| crystal | space group | case | theory | result | measured |
|---|---|---|---|---|---|
| C12H8AgN5O3 | C2 | at 1.5 GPa | HSE06+D3 | cell volume per atom 10.2 Å^3/atom | C12H8AgN5O3 (C2) at ambient pressure: volume 11.46 Å³/atom (293 K, diffraction) |
| Cd5CuO6 | P31m | - | TASK | net magnetization 0.08 μB/atom | - |